{"compound": "O₉Pb₃SrTa₂", "space_group": "P3̄m1", "method": "r2SCAN meta-GGA", "CBM effective mass [mₑ]": 0.53}
{"compound": "BN₂Sc", "space_group": "P3m1", "method": "GGA-PBEsol", "remark": "doubtful", "CBM effective mass [mₑ]": 0.94}
{"compound": "YTiTaO6", "space_group": "P-31c", "method": "r2SCAN meta-GGA", "remark": "doubtful", "CBM effective mass [mₑ]": 2.06}
{"compound": "sulfur dioxide", "space_group": "Aea2", "method": "rev-vdW-DF2", "CBM effective mass [mₑ]": 2.51}
{"compound": "MgCN2", "space_group": "R-3m", "method": "TM", "CBM effective mass [mₑ]": 0.96}
{"compound": "Br₂H₂OSZr₂", "space_group": "Pm", "method": "optB88-vdW", "CBM effective mass [mₑ]": 1.87}
{"compound": "LuOSi", "space_group": "R3̄m", "method": "r2SCAN meta-GGA", "remark": "doubtful", "CBM effective mass [mₑ]": 0.83}
{"compound": "anosovite-type tantalum(V) nitride", "system": "shear strain of +6.75% between the [001] and [010] directions", "method": "DFT-LDA", "CBM effective mass [mₑ]": 0.42}
{"compound": "GeIn₄Sb₂Se", "space_group": "I4̄2m", "method": "HSE06 hybrid DFT", "remark": "doubtful: the gap is so narrow that the bands may be inverted", "CBM effective mass [mₑ]": 0.02}
{"compound": "NO₂SiY", "space_group": "Imma", "method": "TM", "CBM effective mass [mₑ]": 0.56}
{"compound": "Pb₂S₃Sn₂Te", "space_group": "Cm", "method": "r2SCAN meta-GGA", "CBM effective mass [mₑ]": 0.15}
{"compound": "15R-zinc sulfide", "space_group": "R3m", "system": "uniaxially strained by +0.75% along [0001]", "method": "r2SCAN meta-GGA", "CBM effective mass [mₑ]": 0.20, "experimental value": "unstrained ZnS (F-43m): electron mass = 0.2 m_e (infrared cyclotron resonance in pulsed fields)"}
{"compound": "As₃Rh₄SbZr₄", "space_group": "P4̄3m", "system": "uniaxially strained by -1.5% along [001]", "method": "GGA-PBEsol", "remark": "doubtful", "CBM effective mass [mₑ]": 0.32}
{"compound": "Na2SnBrI3", "space_group": "I4mm", "method": "GGA-PBEsol", "CBM effective mass [mₑ]": 0.14}
{"compound": "CaBi2S4", "space_group": "I422", "method": "GGA-PBEsol", "remark": "doubtful: the gap is so narrow that the bands may be inverted", "CBM effective mass [mₑ]": 0.29}
{"compound": "Ba₃O₇Sn₂", "space_group": "Cmmm", "method": "mBEEF", "CBM effective mass [mₑ]": 0.33}
{"compound": "Cd₂Mg₂S₇Zn₃", "space_group": "Cm", "method": "GGA-PBEsol", "CBM effective mass [mₑ]": 0.18}
{"compound": "RbLiH2Br2Cl2", "space_group": "P1", "method": "r2SCAN meta-GGA", "CBM effective mass [mₑ]": 0.45}
{"compound": "Cd₂Mg₃S₅", "space_group": "R3m", "method": "r²SCAN+rVV10", "CBM effective mass [mₑ]": 0.22}
{"compound": "Cs2NiBrCl5", "space_group": "I4mm", "system": "+2.4% biaxial strain in the (001) plane, other dimensions held", "method": "MS0", "remark": "doubtful", "CBM effective mass [mₑ]": 1.45}
{"compound": "Cd₃O₈Si₂Sn", "space_group": "C2/m", "method": "GGA-PBEsol", "CBM effective mass [mₑ]": 0.68}
{"compound": "brownmillerite-type In₂O₅Sr₂", "system": "uniaxially strained by -1.5% along [010], zero transverse strain", "method": "GGA-PBEsol", "CBM effective mass [mₑ]": 0.31}
{"compound": "Ba₂CdSrTe₄", "space_group": "Imma", "system": "ordering with Imma symmetry, 62% of pairs unlike", "method": "DFT-LDA", "CBM effective mass [mₑ]": 0.12}
{"compound": "C14H10B2Cl4O4", "space_group": "P-1", "method": "r²SCAN+D3(BJ)", "remark": "doubtful", "CBM effective mass [mₑ]": 3.37}